formula  space group  method  result  experiment
tetragonal BaSrHf2O6  P4/mmm, tetragonal  GGA-PBE  computed E_gap 3.63 eV  -
delta-tantalum nitride  Fm-3m, cubic  rSCAN  atomic volume 10.6 Å^3/atom  TaN (P6/mmm): volume 11.28 Å³/atom (diffraction)